First-principles data

- rutile WO2 (space group P42/mnm), +1% biaxial strain in the (100) plane: PBEsol mean atomic volume 11.0 A^3/atom [expt.: unstrained WO2 (P21/c): volume = 11.09 Å³/atom (diffraction)]
- Cu1 Mo4 (space group P-1, no. 2): HISS calculated Eg 0.00 eV
- TiIr5P (space group P4/mmm): r2SCAN E_f -0.64 eV per atom
- Mg3HfZr2Ir3Al3 (space group Imm2): LDA calculated Eg 0.93 eV
- Be1 Ca3 O4 (space group I-42m, no. 121): LDA calculated Eg 3.79 eV
- Au1 In1 Pd2 Sn1 (space group P3m1, no. 156): PBEsol N(E) within ~0.2 eV of EF 0.405 states/eV per atom, direction-averaged Drude plasma frequency 6.069 eV, unscreened plasma energy in the basal plane 6.666 eV, c-axis Drude plasma frequency 4.651 eV, orientation-averaged ρλ product 11.36 10⁻¹⁶ Ω m², ρλ perpendicular to the c-axis 9.950 10⁻¹⁶ Ω m²
- In1 Mg1 Pt2 (space group Cmcm, no. 63): PBEsol Debye temperature derived from elastic moduli 258.6 K
- Ag5 Zr1 (space group Cmmm, no. 65), same cell size and shape as ZrPd5: PBEsol (remark: without LO-TO splitting) maximum zone-center phonon frequency (no LO-TO splitting) 233 cm^-1
- CuInAl3GaS8 (space group R3m): PBEsol elastic tensor component C13 51.33 GPa, elastic tensor component C33 170.4 GPa, elastic tensor component C44 32.47 GPa, polycrystalline Poisson's ratio ν (Hill average) 0.312, vL (polycrystal) 6.130 km/s, aggregate shear-wave velocity VS 3.202 km/s
- O4 Si1 Ti1 (space group I-4, no. 82), +1.5% equibiaxial strain in (001): PBEsol calculated Eg 4.05 eV
- Ag1 Cu1 Mg1 Si1 Te4 (space group I-4, no. 82), same cell size and shape as AgCuCdSiTe4: HSE06 calculated minimum direct band gap 1.485 eV
- SrAu2GeS2Se2 (space group C2): r2SCAN (remark: doubtful: it relaxed to a cell whose proportions differ from the given one's by over 8%) ⟨ε∞⟩ 6.065, direction-averaged n(0) 2.463
- Re1 Sn4 (space group I4/mmm, no. 139): PBEsol aggregate shear-wave velocity VS 2.099 km/s, Debye temperature derived from elastic moduli 239.9 K
- S6 Se2 Sn3 Ti1 (space group C2/m, no. 12), same cell size and shape as HfSn3S6Se2: evGW0@r²SCAN calculated minimum direct band gap 1.283 eV
- Ca1 Ge1 Se1 Te1 (space group P2/m, no. 10): PBEsol me* 0.20 m0
- V4ZnCuC2 (space group P-6m2): SOGGA11 E_f -0.44 eV per atom
- La1 Pt1 Sn1 (space group P-6m2, no. 187), (11-20) plane strained biaxially by -3.6%, remaining dimensions unchanged: r2SCAN lowest zone-centre optic mode frequency (negative when imaginary) 83.75 cm^-1
- SnGe5N8 (space group F-43m), -0.8% biaxial strain in the (001) plane: r²SCAN+SOC elastic strain energy 1.501 meV atom⁻¹, direction-averaged in-plane stress σip (positive for tension) -2.903 GPa
- Ti2VAu (space group Ama2): PET-OMAD-S (machine-learned potential) E_f -0.30 eV per atom
- Hf1 O1 Sc2 (space group P63/mmc, no. 194): vdW-DF3-opt1 mean atomic volume 16.6 A^3/atom
- NbMoSiGe (space group Pmm2): PBEsol mean atomic volume 15.6 A^3/atom
- B1 Os1 (space group I41md, no. 109): HSE06 calculated Eg 0.00 eV
- Li2O (space group Fm-3m), +2.4% uniaxial strain along [110], other dimensions held: HSE06+BSE Eb^exc of the direct-exciton ground state 0.954 eV, energy of the first bright exciton 5.949 eV, refractive index at λ = 589 nm from the Bethe–Salpeter equation 1.839 [expt.: unstrained Li2O (cubic, Fm-3m): refractive index = 1.644 (at 589 nm, 298 K)]
- Nb1 Ni1 Pt1 (space group C2/c, no. 15): PET-OMat-S (machine-learned potential) bulk modulus K 211 GPa
- Mn3 Ni1 (space group Pm-3m, no. 221): PET-OMat-S (machine-learned potential) mean atomic volume 11.3 A^3/atom
- Al1 C1 N1 Si1 (space group P3m1, no. 156): GLLB-SC calculated Eg 5.47 eV
- As1 Ge1 Rh2 Y1 (space group I4mm, no. 107): r2SCAN theoretical density 8.467 g/cm^3, average nearest-neighbor distance 2.581 Å, lattice constant a 4.098 Å, cell length c 10.33 Å, mean Rh-site bond distance (CN = 4) 2.453 Å
- Br4 Li2 Zn1 (space group I-4, no. 82): r²SCANh mean atomic volume 26.9 A^3/atom [expt.: Br4 Li2 Zn1 (Pnma): volume = 24.79 Å³/atom (diffraction)]
- P2 S1 Te2 (space group R-3m, no. 166): r²SCAN+D3(BJ) hole conductivity effective mass (directional harmonic mean) 0.251 m0
- C1 Ge2 Si1 (space group Pmm2, no. 25): LDA mean atomic volume 15.5 A^3/atom
- ordered BaGa0.5Al0.5 (space group R3m, no. 160): vdW-DF3-opt2 mean atomic volume 38.4 A^3/atom
- N1 O1 P1 (space group P32, no. 145): PBEsol (remark: without LO-TO splitting) maximum zone-center phonon frequency (no LO-TO splitting) 1307 cm^-1